First-principles data

- Bi2SbAsSeTe5 in Pm, no. 6: PBE+D3(BJ) (remark: doubtful: the gap is so narrow that the bands may be crossed or inverted) calculated bandgap 0.05 eV
- ordered Sb2Se0.5Te2.5 in C2/m, no. 12, nanosheet, 2 ML: r2SCAN+D3(BJ) calculated minimum direct energy gap 0.538 eV
- FeSb2 in Pnnm, no. 58, (010) surface, 9.8 Å slab: DFT-PBE calculated bandgap 0.00 eV [experimental value: bulk FeSb2 (Pnnm): band gap 0.05 eV]
- chalcopyrite InCuS2 in I-42d, no. 122, (110) surface, 5.9 Å slab: DFT-PBEsol ionisation energy 5.11 eV [experimental value: InCuS2 (I-42d): ionisation energy 5.05 eV]
- VReSi4 in C2/m: PET-OMat-S (machine-learned potential) K_0 208 GPa
- Yb4S3O in Pm-3m, no. 221: DFT-PBE electron effective mass 0.37 m_0
- Cd3SSe2 in Cm, no. 8, neutral missing Cd atom (site 4 of 6), cell size N_atoms = 36: r2SCAN+D3(BJ) (remark: doubtful: the moment doesn't fit the electron count, so bands are partly filled on this k-mesh) total spin magnetic moment of the cell 1.24 μB, largest atomic spin magnetic moment 0.200 μB
- SnGeCSi5 in Cm, no. 8: DFT-PBEsol atomic volume 18.9 Å^3/atom
- FeSe in P4/nmm, no. 129: rev-vdW-DF2 (remark: doubtful) a-axis lattice constant 3.642 Å, unit-cell edge length c 5.471 Å, D_calc 6.169 g/cm^3, avg. NN distance r_NN 2.300 Å, average layer spacing d_avg 5.471 Å [experimental value: a = 3.78, c = 5.53 Å (B10), density 6.7 g/cm³ (300 K)]
- IrRu in P4/mmm, no. 123: DFT-PBEsol atomic volume 13.7 Å^3/atom
- TiO2 in P3121, no. 152: DFT-PBE D_calc 2.201 g/cm^3, avg. NN distance r_NN 1.819 Å, a-axis lattice constant 5.749 Å, unit-cell edge length c 6.316 Å, mean Ti–neighbor distance (4 nearest neighbors) 1.819 Å [experimental value: TiO2 (rutile, P42/mnm): density 4.25 g/cm³ (from X-ray cell)]
- PbSO3 in P21/m, (010) surface, 8.0 Å film: DFT-PBE (remark: doubtful: it includes the strain energy of another functional's geometry) specific surface energy 0.36 J m⁻²
- GeSi7 in R3m: r2SCANh calculated width of the largest electronic gap close to E_F 1.195 eV, calculated gap between the highest occupied and lowest unoccupied levels 1.195 eV
- ordered Ta0.25Nb0.75As0.25P0.75 in Cm, no. 8: DFT-PBEsol a-axis lattice constant 11.85 Å, cell length b 3.352 Å, unit-cell edge length c 6.685 Å, D_calc 8.179 g/cm^3, avg. NN distance r_NN 2.523 Å, conventional unit-cell parameter β 106.4 degrees
- orthorhombic WP2, (010) surface, 5.6 Å slab: DFT-PBE specific surface energy 1.35 J m⁻²
- Ti2SSe3 in P3m1, Te substituting for Se (site 2 of 3), 1 in 12: PBE+D3(BJ) density of electronic states g(E) within roughly 0.4 eV on either side of the Fermi level 0.324 states/eV per atom
- ordered GaP0.5As0.25Sb0.25 in R3m, no. 160: DFT-PBE atomic volume 23.7 Å^3/atom
- matlockite-type LaOCl, F on the O site, sublattice concentration 1/8: DFT-PBE a-axis lattice constant 4.114 Å, unit-cell edge length c 7.016 Å, average of the 4 shortest interatomic distances from the doping site 2.513 Å, ΔV_atom/V_atom -0.300 %
- Fe2Mn in P-3m1, no. 164: MEAM (force field) C44 62.99 GPa
- GeSb2Te4 in R-3m, no. 166, neutral missing Te atom (next to 3 Ge and 3 Te), cell size N_atoms = 28: DFT-r2SCAN average outward movement of the atoms coordinating the defect site -0.011 Å, maximum displacement of a host atom from its unrelaxed position 0.249 Å
- NaCl-type SrO, (001) surface, 15.6 Å slab: DFT-PBE calculated bandgap 2.43 eV [experimental value: bulk SrO (Fm-3m): band gap 5.7 eV]
- CuCrBr4 in P2/m, sheet, 1 layer: r2SCAN+rVV10 WF 5.20 eV
- CoTe2 in Pa-3, (110) surface, 4.4 Å film: DFT-PBE WF 4.64 eV
- Ge2BiSbTe5 in Cm, no. 8, (010) surface, 12.1 Å slab: DFT-PBEsol ionisation energy 4.59 eV